C3H8N2O (P21/c): theory against experiment

### Volume
| source | value | notes |
|---|---|---|
| r2SCAN+rVV10 | 8.14 Å³/atom | calculated |
| lab | 9.08 Å³/atom | 297 K, diffraction |